| crystal | space group | method | result | lab value |
|---|---|---|---|---|
| Ba$_2$IrO$_6$ (barium iridium oxide) | P6$_3$mc, hexagonal | r2SCAN | B$_0$ 76 GPa | - |
| C$_{17}$H$_{16}$O$_3$S | P-1, triclinic | r2SCAN+rVV10 | electron DOS mass m$_{de}$ 8.6 m0; conduction band effective density of states N$_c$ at room temperature 6.3e+20 cm^-3; CB1–CB2 separation 0.00 eV; valence-band hole effective mass 4.5 m0; hole density-of-states effective mass 6.1 m0; effective density of states at the valence band edge at room temperature 3.8e+20 cm^-3 | - |
| La$_3$CoO$_6$ (lanthanum cobalt oxide) | Cmc2$_1$, orthorhombic | r2SCAN+U | Co magnetic moment 2.78 μB | - |
| wurtzite aluminum antimonide | - | r2SCAN+rVV10 shifted to the HSE06 gap | refractive index extrapolated to infinite wavelength 3.14; ε$_{inf}$ 9.86; refractive index at 589 nm 3.64; optical anisotropy Δn in the long-wavelength limit 0.059; refractive-index anisotropy at 589 nm 0.094; E$_{onset}$ (direct absorption, α = 1/μm) 2.43 eV | AlSb (F-43m): refractive index = 3.4 (approximate), electronic permittivity = 10.24 |
| MnV$_3$(PO$_4$)$_6$ | P1, triclinic | r2SCAN+U | mean Mn Bader volume 6.5 Å³; mean V Bader volume 6.3 Å³; mean P Bader volume 2.8 Å³; mean O Bader volume 15.2 Å³ | - |
| CaAgBiSe$_3$ (calcium silver bismuth selenide) | P2$_1$/m, monoclinic | r2SCAN shifted to the HSE06 gap with spin–orbit coupling | calculated onset–gap separation (E$_{onset}$ − E$_{gap}$) 0.35 eV; E$_{onset}$ (direct absorption, α = 10/μm) 1.93 eV; direct optical absorption coefficient α at λ = 589 nm 16 per μm; η$_{max}$ of an ideal 0.5 μm thick solar cell (direct transitions only) 23.1 % | - |
| Pb$_5$Te$_4$Se | I4/mmm, tetragonal | HSE06 | calculated band-gap energy 0.9 eV | - |
| Pt$_2$As (platinum arsenide) | P6$_3$/mmc, hexagonal | r2SCAN | imaginary part of the interband dielectric function at 0.5 eV 29; imaginary part of the interband dielectric function at 0.75 eV 39; imaginary part of the interband dielectric function at 1 eV 60; imaginary part of the interband dielectric function at 1.25 eV 54; imaginary part of the interband dielectric function at 1.5 eV 35; imaginary part of the interband dielectric function at 2 eV 23 | - |
| Cu-Al compound Cu$_5$Al | Amm2, orthorhombic | r2SCAN | plasma energy 6.75 eV; rms Fermi velocity ⟨v_F²⟩^(1/2) 8.97 ×10⁵ m/s; ρ$_{0λ}$ product 10.4 ×10⁻¹⁶ Ω m²; ω$_p$,min 5.76 eV; Drude plasma energy (maximum over directions) 7.80 eV; resistivity × MFP along the best axis 7.84 ×10⁻¹⁶ Ω m² | - |
| 2H-molybdenum sulfide selenide | P6$_3$mc, hexagonal | r2SCAN+rVV10 | mean Mo Bader volume 13.1 Å³; mean Se Bader volume 23.2 Å³; mean S Bader volume 21.6 Å³ | - |
| MnNbTe$_5$ (manganese niobium telluride) | Cmcm, orthorhombic | r2SCAN+rVV10 | volume 28 Å^3/atom | - |
| ScPd2InGa2 | P-3m1 | r2SCAN | imaginary part of the interband dielectric function at 0.5 eV 94; imaginary part of the interband dielectric function at 0.75 eV 36; imaginary part of the interband dielectric function at 1 eV 20; imaginary part of the interband dielectric function at 1.25 eV 19; imaginary part of the interband dielectric function at 1.5 eV 23; imaginary part of the interband dielectric function at 2 eV 13 | - |
| Nb-Mo-Sn compound Nb$_{12}$MoSn$_3$ | Pmmm, orthorhombic | r2SCAN | closest Nb–Nb contact distance 2.48 Å; distance between the nearest niobium and molybdenum atoms 2.87 Å; distance between the nearest niobium and tin atoms 2.94 Å | - |
| CsBaNpO$_4$ (cesium barium neptunium oxide) | I4mm, tetragonal | r2SCAN | Np magnetic moment 1.72 μB | - |
| Sc4PdZn2Ga | R-3m | r2SCAN | distance between the nearest scandium and palladium atoms 2.85 Å; distance between the nearest scandium and zinc atoms 2.85 Å; distance between the nearest scandium and gallium atoms 2.89 Å | - |
| GdV(PO$_4$)$_2$ | C2, monoclinic | r2SCAN+U | electron DOS mass m$_{de}$ 35 m0; conduction band effective density of states N$_c$ at room temperature 5.3e+21 cm^-3; energy separation to the next conduction band of the same spin 0.94 eV; valence-band hole effective mass 19 m0; hole density-of-states effective mass 14 m0; effective density of states at the valence band edge at room temperature 1.3e+21 cm^-3 | - |